DFT results

## Ag1 Al1 O2 in P3m1
EV93 results
mean electronic dielectric constant ε$_{∞}$: 5.247
n$_{avg}$ (long-wavelength limit, mean over directions): 2.291
birefringence (n$_{e}$ − n$_{o}$): 0.159

## Al4 Cu1 Ir3 in P4/mmm
PBEsol results
elastic stiffness constant C$_{33}$: 287.2 GPa
elastic stiffness constant C$_{44}$: 128.7 GPa
ν (Hill average): 0.325
speed of sound (longitudinal, polycrystalline): 5.311 km s⁻¹
isotropic aggregate V$_{S}$: 2.707 km s⁻¹
θ$_{D}$^el: 381.3 K

## CaIrGe3 in I4mm
rev-vdW-DF2 results
density of electronic states g(E) within roughly 0.2 eV on either side of the Fermi level: 0.340 states/eV per atom

## Ni6GaAs in P4/mmm
rev-vdW-DF2 results
volume per atom: 11.3 A^3/atom

## Rb2 Si1 Te4 Zn1 in I-42m
r2SCAN results
CBM effective mass: 0.39 m₀

## Ta3Se2 in I4/mmm
SCAN+rVV10 results
density of electronic states g(E) within roughly 0.2 eV on either side of the Fermi level: 0.372 states/eV per atom

## Cl2 H1 K1 in R-3m
HSE06+BSE results
binding energy of the lowest Q = 0 exciton: 1.458 eV
E$_{opt}$ (first bright exciton): 5.242 eV
refractive index at 589 nm including excitonic effects: 1.654

## Br1 Cl3 Pd1 Tl2 in Amm2, uniaxially strained by -1.6% along [001]
r2SCAN results
remark: without LO-TO splitting
maximum zone-center phonon frequency (no LO-TO splitting): 314 cm^-1

## SnGe in P-6m2, +1.5% uniaxial strain along [0001]
r2SCAN+SOC results
density of electronic states g(E) within roughly 0.2 eV on either side of the Fermi level: 0.031 states/eV per atom
E$_{strain}$: 2.331 meV per atom
σ (uniaxial, tension positive): 1.718 GPa

## ordered Cd$_{0.4}$Zn$_{0.6}$S$_{0.6}$Se$_{0.4}$ in Imm2, under biaxial strain of +3% in the (010) plane
LDA results
volume per atom: 22.9 A^3/atom

## Ag3 Li1 in Pm-3m
HSE06 results
calculated bandgap energy: 0.00 eV

## K1 Nb1 O3 in R-3
PET-OMAD-S (machine-learned potential) results
volume per atom: 15.0 A^3/atom
experimental value: K1 Nb1 O3 (P4mm): volume = 12.98 Å³/atom (diffraction)

## C1 Ge1 V2 in R3m
SevenNet-0 (machine-learned potential) results
lowest zone-centre optic mode frequency (negative when imaginary): 114.1 cm^-1

## ordered Cd$_{0.4}$Zn$_{0.6}$S$_{0.8}$Te$_{0.2}$ in R3m
r2SCAN+D4 results
volume per atom: 23.1 A^3/atom

## Br5 Ca1 Cl1 V1 in P1
rVV10 results
incompressibility: 14 GPa

## TaRuAl in P-62m
r2SCAN+rVV10 results
density of electronic states g(E) within roughly 0.2 eV on either side of the Fermi level: 0.386 states/eV per atom

## MgSc3Mn2 in P4/mmm
PET-OMat-S (machine-learned potential) results
lowest zone-centre optic mode frequency (negative when imaginary): 87.98 cm^-1

## Bi2 Ca1 Hf1 O6 in R3, under 6 GPa pressure
r2SCAN results
remark: doubtful: two programs disagree under PBEsol
lattice parameter c: 14.25 angstrom

## Li2 Pd1 Y3 in P4/mmm
HSE06 results
calculated bandgap energy: 0.00 eV

## H5 Ir1 Sr2 in I4mm, uniaxially strained by +1.2% along [001]
PBEsol results
remark: without LO-TO splitting
maximum zone-center phonon frequency (no LO-TO splitting): 1947 cm^-1

## Ba1 Ga2 In2 in I4/mmm, under 2 GPa pressure
PBEsol results
calculated bandgap energy: 0.00 eV

## Nb1 Sc1 Sn1 in P4/nmm
HISS+SOC results
calculated bandgap energy: 0.00 eV

## Ge1 Nb1 Si7 W3 in P4mm
PET-MAD-S 1.6 (machine-learned potential) results
incompressibility: 188 GPa

## Zn3AgCu2 in P4/mmm
PBEsol results
incompressibility: 128 GPa

## B4 Ir1 in R-3m
r2SCAN results
density: 9.321 g/cm³
avg. NN distance r$_{NN}$: 1.784 angstrom
a-axis lattice constant: 3.047 angstrom
lattice parameter c: 15.65 angstrom
⟨d⟩ from the Ir site to its 8 NNs: 2.208 angstrom

## KSr2O6I in R-3, -1.5% biaxial strain in the (11-20) plane
HSE06 results
calculated minimum direct band gap: 5.155 eV

## Ge1 Si5 in P2/m
PET-OMAD-S (machine-learned potential) results
volume per atom: 20.4 A^3/atom

## Ag1 Ca2 Fe1 O6 in R-3
r2SCAN results
formation energy: -1.75 eV atom⁻¹

## Be1 Cd3 S2 Se2 in R3m, under biaxial strain of +1% in the (10-10) plane
GW (G0W0@r2SCAN) results
calculated bandgap energy: 1.82 eV

## Mg1 Pb4 S1 Se4 in R3m
LDA results
formation energy: -0.44 eV atom⁻¹

## Al1 Fe2 in P-3m1
HSE06 results
magnetization M: 1.76 μB/atom

## W in Pm-3n, under biaxial strain of +1.2% in the (110) plane
MS2 results
calculated bandgap energy: 0.00 eV
experimental value: unstrained W (β, Pm-3n): band gap = 0 eV (a metal, no gap)